hexagonal CaP (P-62m, hexagonal), Pb(P) (site 1 of 2), 1 in 18 / M08-HX (remark: doubtful) / calculated widest gap near the Fermi level: 2.101 eV / calculated gap between filled and empty levels: 2.101 eV / net spin moment of the cell: 1 μB
monoclinic MgZn6O7 (Cm, monoclinic), neutral V(O) (site 2 of 7), 28-atom cell / AM05 / calculated widest gap near the Fermi level: 1.611 eV / calculated gap between filled and empty levels: 1.611 eV
trigonal InGaAlAs3 (P3m1, trigonal) / hybrid DFT (HSE06) / calculated widest gap near the Fermi level: 0.991 eV / calculated gap between filled and empty levels: 0.991 eV
CsRbY2Se4 (P-6m2), neutral Se vacancy (site 2 of 2), 32-atom cell / hybrid DFT (HSE06) / calculated widest gap near the Fermi level: 2.062 eV / calculated gap between filled and empty levels: 0.490 eV / net spin moment of the cell: 0.000 μB / largest spin moment on one atom: 0.000 μB
orthorhombic In3As2Sb (Cmc21, orthorhombic) / hybrid DFT (HSE06) / calculated widest gap near the Fermi level: 0.228 eV / calculated gap between filled and empty levels: 0.228 eV
ICl (Cm), neutral I-on-Cl antisite (1-fold site), 32-atom cell / HSE06+D3(BJ) / calculated widest gap near the Fermi level: 2.469 eV / calculated gap between filled and empty levels: 2.469 eV
zinc-blende BeS (F-43m), Mn substituting for Be, 1 in 27 / DD-r²SCANH / calculated widest gap near the Fermi level: 4.189 eV / calculated gap between filled and empty levels: 4.189 eV / net spin moment of the cell: 5 μB / largest spin moment on one atom: 4.323 μB; vs experiment: undoped BeS (F-43m): band gap 5.5 eV
chalcopyrite CuAlS2 (I-42d, tetragonal) / DD-PBE0 / calculated widest gap near the Fermi level: 3.176 eV / calculated gap between filled and empty levels: 3.176 eV; vs experiment: band gap 3.49 eV (300 K, optical)
monoclinic Pb2SSe (Pm, monoclinic), neutral Se(S) (site 1 of 3), 24-atom cell / B3PW91 / calculated widest gap near the Fermi level: 1.008 eV / calculated gap between filled and empty levels: 1.008 eV; vs experiment: undoped PbS0.5Se0.5 (alloy, Fm-3m): band gap 0.33 eV (300 K)
monoclinic CdHg5STe5 (Cm, monoclinic), neutral Te(Hg) (site 5 of 5), 36-atom cell / hybrid DFT (HSE06) / calculated widest gap near the Fermi level: 0.237 eV / calculated gap between filled and empty levels: 0.237 eV
rhombohedral Ga7Te10 (R32, rhombohedral), Cu(Ga) (site 2 of 3), 1 in 14 / B1WC / calculated widest gap near the Fermi level: 1.963 eV / calculated gap between filled and empty levels: 1.963 eV
SnSi6C7 (R3), N substituting for C (next to 3 Si), 14.3% N / hybrid DFT (HSE06) / calculated widest gap near the Fermi level: 2.328 eV / calculated gap between filled and empty levels: 0.000 eV
tetragonal BeAg2SnS4 (I-4, tetragonal), Ge(Sn), 1 in 4 / DD-RSH-CAM / calculated widest gap near the Fermi level: 2.590 eV / calculated gap between filled and empty levels: 2.590 eV
In7GaSe6S2 (P1) / TASK / calculated widest gap near the Fermi level: 1.623 eV / calculated gap between filled and empty levels: 1.623 eV
rhombohedral MgIn2SnO6 (R3, rhombohedral), neutral V(Mg), 40-atom cell / hybrid DFT (HSE06) / calculated widest gap near the Fermi level: 2.142 eV / calculated gap between filled and empty levels: 0.189 eV / net spin moment of the cell: 2 μB / largest spin moment on one atom: 0.362 μB
YGa2AlN4 (Pmm2), neutral Al-on-Y antisite, 32-atom cell / M06 / calculated widest gap near the Fermi level: 3.688 eV / calculated gap between filled and empty levels: 3.688 eV
orthorhombic Na2PtSe2 (Cmc21, orthorhombic), Cd(Na) (8-fold site), 1 in 12 / hybrid DFT (HSE06) / calculated widest gap near the Fermi level: 1.340 eV / calculated gap between filled and empty levels: 0.000 eV
Sb2SSeTe, neutral V(Se) in a sheet, 20-atom cell / hybrid DFT (HSE06) / calculated widest gap near the Fermi level: 0.783 eV / calculated gap between filled and empty levels: 0.783 eV
keatite (SiO2) (P43212), B substituting for Si (site 1 of 2), 1 in 12 / DFT-PBEsol / calculated widest gap near the Fermi level: 5.286 eV / calculated gap between filled and empty levels: 0.000 eV; vs experiment: undoped SiO2 (phase not stated): band gap 9.0 eV (indirect)
triclinic SrV4O10 (P-1, triclinic), Ru(V) (site 3 of 4), 1 in 8 / hybrid DFT (HSE06) (remark: doubtful) / calculated widest gap near the Fermi level: 2.318 eV
InGa2Te3, sheet / hybrid DFT (HSE06) / calculated widest gap near the Fermi level: 2.208 eV / calculated gap between filled and empty levels: 2.208 eV
tetragonal HfSiO4 (I41/amd, tetragonal), Re(Hf), 1 in 8 / hybrid DFT (HSE06) (remark: doubtful) / calculated widest gap near the Fermi level: 2.288 eV; vs experiment: undoped HfSiO4 (amorphous): band gap 6.0 eV
Cs2H2Hg3OI8 (P1), Ga substituting for Hg (4-fold site), 1 in 6 / hybrid DFT (HSE06) (remark: doubtful: this method may have relaxed the cell to another structure than the given one) / calculated widest gap near the Fermi level: 2.289 eV
trigonal Cd9Se3Te5S (P31m, trigonal), close pair / hybrid DFT (HSE06) / calculated widest gap near the Fermi level: 1.073 eV / calculated gap between filled and empty levels: 1.073 eV / interaction energy of the pair (negative for attraction): 0.103 eV
orthorhombic RbAuSe (Cmcm, orthorhombic), Hg(Au), 1 in 8 / hybrid DFT (HSE06) / calculated widest gap near the Fermi level: 0.906 eV / calculated gap between filled and empty levels: 0.906 eV / net spin moment of the cell: 1 μB / largest spin moment on one atom: 0.213 μB
wurtzite CdSe, Ti(Cd), 25% Ti / DD-RSH-CAM (remark: doubtful) / calculated widest gap near the Fermi level: 1.268 eV / calculated gap between filled and empty levels: 1.268 eV; vs experiment: undoped CdSe (P63mc): band gap 1.7 eV (300 K)
monoclinic In3Ga3Al2N8 (Pm, monoclinic), neutral V(N) (site 2 of 8), 32-atom cell / hybrid DFT (HSE06) / calculated widest gap near the Fermi level: 2.090 eV / calculated gap between filled and empty levels: 0.000 eV
rhombohedral HfGe3Si2N8 (R3m, rhombohedral), neutral Hf(Ge), 28-atom cell / hybrid DFT (HSE06) / calculated widest gap near the Fermi level: 3.064 eV / calculated gap between filled and empty levels: 3.064 eV
skippenite (Bi2Se2Te) (R-3m), S substituting for Te, 1 in 7 / r²SCAN+rVV10 / calculated widest gap near the Fermi level: 0.935 eV / calculated gap between filled and empty levels: 0.935 eV; vs experiment: undoped Bi2Se2Te (alloy, R-3m): band gap 0.25 eV (ARPES at 10-80 K)
triclinic Y3Sc2AlPN5 (P1, triclinic), middle pair / r²SCANh / calculated widest gap near the Fermi level: 1.014 eV / calculated gap between filled and empty levels: 1.014 eV
monoclinic Sn2S3Se (C2, monoclinic) / r²SCAN0 / calculated widest gap near the Fermi level: 3.721 eV / calculated gap between filled and empty levels: 3.721 eV
MgHg2Zn3Te6 (P3m1) / HISS+SOC / calculated widest gap near the Fermi level: 1.216 eV / calculated gap between filled and empty levels: 1.216 eV